Calculated properties

ordered Ba0.5Sr0.5Zr0.5Ti0.5O3 [P4_2/m, No. 84] by hybrid DFT (HSE06) → theoretical min. direct gap 4.005 eV
ordered Sn0.75Si0.25O2 [P2/m, No. 10] by DFT-PBEsol → theoretical min. direct gap 1.032 eV
ordered W0.75Mo0.25Se2 [Pmm2, No. 25], +3% biaxial (010) strain at constant perpendicular cell length by GFN1-xTB (tight binding) → theoretical min. direct gap 1.274 eV
ordered Zr0.5Ti0.5PdSn [P-4m2, No. 115] by GW (G₀W₀@PBE) → theoretical min. direct gap 0.585 eV
YAlO3 [R-3c] by HSE06@PBE → theoretical min. direct gap 7.076 eV
HgZnS2 [P3m1] by GW (G₀W₀@PBE) → theoretical min. direct gap 0.897 eV
lithium niobite (LiNbO2), at 3 GPa by mBJ → theoretical min. direct gap 1.905 eV
SnSi2Ge3 [C222, No. 21], -1% isotropic strain within the (001) plane by DFT-PBE → theoretical min. direct gap 0.380 eV
ordered Ga0.5Al0.5N [P3m1, No. 156], +2.25% isotropic strain within the (0001) plane by GW (G₀W₀@PBE) → theoretical min. direct gap 3.540 eV
YAl3N4 [Cmmm, No. 65] by WC → theoretical min. direct gap 1.686 eV
HfSiO4 [P-3m1] by HSEsol → theoretical min. direct gap 5.393 eV
Ce2ZrS6 [P-3m1, No. 164] by DFT-PBEsol (remark: doubtful: the gap is so narrow that the bands may be crossed or inverted) → theoretical min. direct gap 0.154 eV
ordered MgSe0.25Te0.75 [P3m1, No. 156], +1% biaxial (0001) strain at constant perpendicular cell length by TASK → theoretical min. direct gap 4.251 eV
Sc2GaN3 [Immm, No. 71], at 10 GPa by DFT-PBE → theoretical min. direct gap 1.717 eV
dialuminum tritelluride (Al2Te3) [R3, No. 146] by GW (G₀W₀@PBE) → theoretical min. direct gap 1.706 eV [measured: Al2Te3 (wurtzite, P63mc): optical gap = 2.2 eV (300 K)]
HfZr2S6, sheet, uniaxial strain ε_yy = +3%, y in-plane and ⊥ shortest lattice vector by HSE06@PBE → theoretical min. direct gap 2.255 eV
ScIn2GaO6 [R3, No. 146] by TPSS → theoretical min. direct gap 2.477 eV
LiBiI4 [Imma], +1% biaxial strain in the (001) plane, other dimensions held by DFT-PBE → theoretical min. direct gap 1.705 eV
GeBi3SbTe7 [P3m1, No. 156], uniaxially strained by +2.4% along [11-20] by r2SCAN+rVV10 → theoretical min. direct gap 0.378 eV
bismuth tellurium chloride (BiTeCl) [P6_3mc, No. 186] by PBEsol+D3(BJ) → theoretical min. direct gap 1.144 eV [measured: band gap = 0.7 eV (polar hexagonal layered, optical spectroscopy)]
MgCd2ZnTe4 [Pm], at 1.5 GPa by PBE0@PBE → theoretical min. direct gap 2.576 eV
Li2AsPS6 [Cm], +3% biaxial strain in the (100) plane by GW (G₀W₀@PBE) → theoretical min. direct gap 3.324 eV
ordered As2Se1.5S1.5, sheet, uniaxially strained by +4% along a shortest lattice vector by PBE0@PBE → theoretical min. direct gap 3.620 eV
ordered AlP0.25Sb0.25As0.5 [I-4, No. 82], +2.4% isotropic strain within the (001) plane by GW (G₀W₀@PBE) → theoretical min. direct gap 1.536 eV